| formula | symmetry | case | theory | remark | result | experimental value |
|---|---|---|---|---|---|---|
| NbMo | #221 | - | DFT-LDA | - | DOS within ~0.2 eV of EF 0.570 states/eV per atom; Fermi velocity averaged over the Fermi surface 8.725 10⁵ m/s | - |
| Pb₆SiO₈ | #186 | - | r²SCAN | - | calculated lowest direct bandgap 2.738 eV | - |
| ordered InP₀.₅As₀.₅ | #115 | - | DFT-LDA | doubtful: the k-mesh, or the interpolation on it, may be too coarse | Hill-averaged shear modulus GH 26.47 GPa; VRH-averaged elastic modulus E 69.17 GPa; second-order elastic constant C11 99.77 GPa; second-order elastic constant C12 34.40 GPa; Voigt-Reuss-Hill Poisson ratio ν_VRH 0.306; theoretical Vickers hardness (Hv, empirical model) 3.997 GPa | - |
| L10 TiGa | - | - | GGA-PBE | - | mass per unit volume 6.191 g/cm³; average nearest-neighbor distance 2.814 angstrom; cell length a 2.816 angstrom; lattice constant c 3.976 angstrom; average nearest-neighbor distance at the 12-coordinate Ga site 2.815 angstrom | - |
| rubidium auride | #221 | - | HSE06+D3(BJ) | - | calculated energy gap 0.21 eV | - |
| mercuric sulfate | #31 | - | MACE-MPA-0 (machine-learned potential) | - | average volume per atom 13.8 Å^3/atom | volume = 12.59 Å³/atom (diffraction) |
| CdZn₅S₅Se | #156 | (11-20)-plane biaxial strain: +2% | PBE+D3 | - | strain energy Es 6.310 meV/atom; average of the two in-plane principal stresses (tension taken as positive) 2.445 GPa | - |
| LaBiAl₂O₆ | #155 | (0001)-plane biaxial strain: +1.5% | GGA-PBE | doubtful | directionally averaged hole effective mass (harmonic mean) 1.749 mₑ | - |